{"compound": "CuAu-type silver indium disulfide", "method": "PET-OMAD-S (machine-learned potential)", "relative energy E_rel (reference: Pmn21 ordering) [meV/atom]": -62.07}
{"compound": "S", "space_group": "Cmcm", "system": "at 1.5 GPa", "method": "HSE06+D3", "volume per atom [A^3/atom]": 22.7, "measured": "S (Fddd) at ambient pressure: volume 25.76 Å³/atom (298 K, diffraction)"}
{"compound": "W3TaSe8", "space_group": "Pmm2", "method": "optPBE-vdW", "ΔEf [eV atom⁻¹]": -0.59}
{"compound": "Zn5Ag", "space_group": "Cmmm", "system": "(001) biaxial strain, ε = +2.4%", "method": "LDA (VWN)", "near-Fermi-level density of states (DOS, window half-width ≈ 0.2 eV) [states/eV per atom]": 0.290}
{"compound": "Fe6Mn5Si", "space_group": "Immm", "method": "PBEsol+DMFT", "highest long-lived on-site d-electron moment in the paramagnetic (PM) phase [Bohr magnetons]": 2.645, "max. instantaneous d moment [Bohr magnetons]": 3.057}
{"compound": "calcium difluoride", "space_group": "Fm-3m", "method": "HSE03", "computed min. direct gap [eV]": 9.341, "hole conductivity effective mass (directional harmonic mean) [m_0]": 1.960, "measured": "smallest direct gap 11.7 eV (fluorite, single crystal, Γ15-Γ1 interband transition, above exciton peak, reflection spectra)"}
{"compound": "ZnAu3V2", "space_group": "P4/mmm", "method": "r2SCAN meta-GGA", "near-Fermi-level density of states (DOS, window half-width ≈ 0.4 eV) [states/eV per atom]": 0.623, "highest spin moment of any atom [Bohr magnetons]": 2.015}
{"compound": "BaNiO2", "space_group": "P3121", "method": "TM", "net spin moment [μB per atom]": 0.50}
{"compound": "CoNi2Cu5", "space_group": "C2/m", "method": "r2SCAN meta-GGA", "ρ [g/cm3]": 9.173, "mean nearest-neighbour distance [Å]": 2.475, "a-axis lattice constant [Å]": 8.028, "lattice parameter b [Å]": 3.535, "c lattice constant [Å]": 6.997, "lattice angle β of the conventional cell [degrees]": 115.7}
{"compound": "C4O2S4", "space_group": "P21/c", "system": "at 1 GPa", "method": "DFT-LDA", "conduction-band effective mass [m_0]": 1.89}
{"compound": "AgCuPO3", "space_group": "Pc", "method": "DFT (PBEsol)", "remark": "doubtful", "hole conductivity effective mass (directional harmonic mean) [m_0]": 1.862}
{"compound": "Pd8MoV", "space_group": "P4/m", "method": "HSEsol", "near-Fermi-level density of states (DOS, window half-width ≈ 0.2 eV) [states/eV per atom]": 0.514}
{"compound": "WMoNb2Se8", "space_group": "Pm", "system": "(001) biaxial strain, ε = -1%", "method": "DFT-LDA", "near-Fermi-level density of states (DOS, window half-width ≈ 0.4 eV) [states/eV per atom]": 0.416}
{"compound": "FeCs2F5", "space_group": "P4/mmm", "method": "MS1", "remark": "doubtful: it includes the strain energy of another functional's geometry", "ΔEf [eV atom⁻¹]": -2.63}
{"compound": "TaNi3", "space_group": "Pmmn", "method": "DFT (PBEsol)", "volume per atom [A^3/atom]": 11.9, "measured": "volume 12.34 Å³/atom (diffraction)"}
{"compound": "B2 WMo", "space_group": "Pm-3m", "system": "+2% biaxial strain in the (001) plane", "method": "optB88-vdW", "near-Fermi-level density of states (DOS, window half-width ≈ 0.2 eV) [states/eV per atom]": 0.541, "mean Fermi speed [10⁵ m/s]": 6.073, "E_strained − E_unstrained [meV/atom]": 20.70, "half-trace of the in-plane stress tensor (compression negative) [GPa]": 10.24}
{"compound": "ordered Cs1.5Rb0.5Se", "space_group": "Ibam", "method": "DFT-LDA", "conduction-band effective mass [m_0]": 0.39}
{"compound": "Hg4CdSeTe4", "space_group": "Imm2", "method": "DFT (PBEsol)", "bulk modulus B0 [GPa]": 43}
{"compound": "stibnite diantimony trisulfide", "system": "(100)-plane biaxial strain: +1.5%, cell clamped out of plane", "method": "rev-vdW-DF2", "computed bandgap energy [eV]": 1.22, "measured": "unstrained Sb2S3 (orthorhombic stibnite, Pnma): band gap 1.7 eV (single crystal, optical absorption)"}
{"compound": "Cd4SSe2Te", "space_group": "P4/mmm", "system": "pressurized to 3 GPa", "method": "DFT (PBEsol)", "near-Fermi-level density of states (DOS, window half-width ≈ 0.2 eV) [states/eV per atom]": 0.191}
{"compound": "C6H4BrNO3", "space_group": "P21/c", "system": "pressurized to 3 GPa", "method": "HSE06+D3", "volume per atom [A^3/atom]": 10.4, "measured": "C6H4BrNO3 (P21/c) at ambient pressure: volume 12.58 Å³/atom (293 K, diffraction)"}
{"compound": "InB2", "space_group": "P6/mmm", "method": "DFT-LDA", "ΔEf [eV atom⁻¹]": 0.49}
{"compound": "CuIr7", "space_group": "Fm-3m", "method": "vdW-DF-cx", "near-Fermi-level density of states (DOS, window half-width ≈ 0.4 eV) [states/eV per atom]": 1.230}
{"compound": "Bi3AgNi4Ca2", "space_group": "P-4m2", "method": "DFT (PBEsol)", "lowest Γ-point phonon frequency excluding acoustic modes (imaginary reported as negative) [1/cm]": -43.82}